Computed values

hexagonal NiZn$_2$Al (P6$_3$/mmc) / optB86b-vdW / average volume per atom 13.8 A^3/atom
Co2Fe5Ni5 (C2/m) / EAM (force field) (remark: doubtful: it relaxed to a cell whose proportions differ from the given one's by over 8%) / average volume per atom 11.3 A^3/atom
Mo2O3 (R-3c), -2% uniaxial strain along [11-20] / PBEsol / average volume per atom 10.2 A^3/atom
Ba7Al3O2 (Cmmm) / SevenNet-l3i5 (machine-learned potential) / average volume per atom 33.5 A^3/atom
monoclinic C$_6$H$_9$TlF$_3$NO (P2$_1$/c) / vdW-DF-C09 / average volume per atom 9.5 A^3/atom
orthorhombic CuCoSnTe$_4$ (Imma) / BEEF-vdW / average volume per atom 27.3 A^3/atom
tetragonal Hf$_2$Fe$_2$Ir$_2$InGa (P$\bar{4}$m2) / PBEsol / average volume per atom 15.0 A^3/atom
rhombohedral CIN (R3m), at 2 gigapascals / r2SCAN+D3(BJ)-ATM+SOC / average volume per atom 22.1 A^3/atom
tetragonal VAu (P4/mmm), uniaxial strain ∥ [001]: -3% / PBEsol / average volume per atom 14.8 A^3/atom
triclinic C$_6$H$_4$F$_8$N$_2$O$_6$ (P$\bar{1}$), uniaxial strain ∥ [100]: -1.5% / r2SCAN+rVV10 / average volume per atom 10.0 A^3/atom [experimental value: unstrained C6H4F8N2O6 (P-1): volume = 11.69 Å³/atom (293 K, diffraction)]
triclinic AgCu$_2$MnSe$_4$ (P1) / r2SCAN / average volume per atom 22.3 A^3/atom
hexagonal Ta$_2$N (P$\bar{3}$1m) / HSE12 / average volume per atom 13.2 A^3/atom
tetragonal Yb$_2$NiPdSb$_2$ (P$\bar{4}$m2) / SevenNet-l3i5 (machine-learned potential) / average volume per atom 23.1 A^3/atom
rhombohedral VFe$_4$AlSi$_2$ (R3m), uniaxial strain ∥ [0001]: -2.4% / PBEsol / average volume per atom 10.6 A^3/atom
tetragonal FeCo$_3$ (P4/mmm) / LDA (remark: not the ground state; doubtful) / average volume per atom 9.7 A^3/atom
Hg2Zn2SeTe3 (P-4m2) / MACE-MPA-0 (machine-learned potential) / average volume per atom 31.6 A^3/atom
MoWAs2Br2 (P3m1), +2% biaxial strain parallel to (0001) / PET-MAD-S 1.6+D3(BJ) (machine-learned potential) / average volume per atom 21.2 A^3/atom
Co8Ru (I4/mmm) / MACE-MPA-0 (machine-learned potential) / average volume per atom 11.3 A^3/atom
tetragonal GaN (P4$_2$/mnm) / HSE06 / average volume per atom 11.9 A^3/atom [experimental value: GaN (P63mc): volume = 11.52 Å³/atom (diffraction)]
V4CdO10 (Amm2), -0.75% uniaxial strain along [001] / PBEsol / average volume per atom 14.6 A^3/atom
BaEuCu2Se2F2 (P4mm) / PBEsol / average volume per atom 18.2 A^3/atom
trigonal In$_7$GaTe$_3$Se$_5$ (P3m1), at 4.5 gigapascals / r2SCAN+D3(BJ) / average volume per atom 27.8 A^3/atom
tetragonal YGe$_2$ (I4$_1$/amd) / PBEsol / average volume per atom 21.1 A^3/atom
B2 NiTi (Pm$\bar{3}$m) / PBEsol / average volume per atom 13.1 A^3/atom [experimental value: NiTi (P21/m): volume = 13.69 Å³/atom (diffraction)]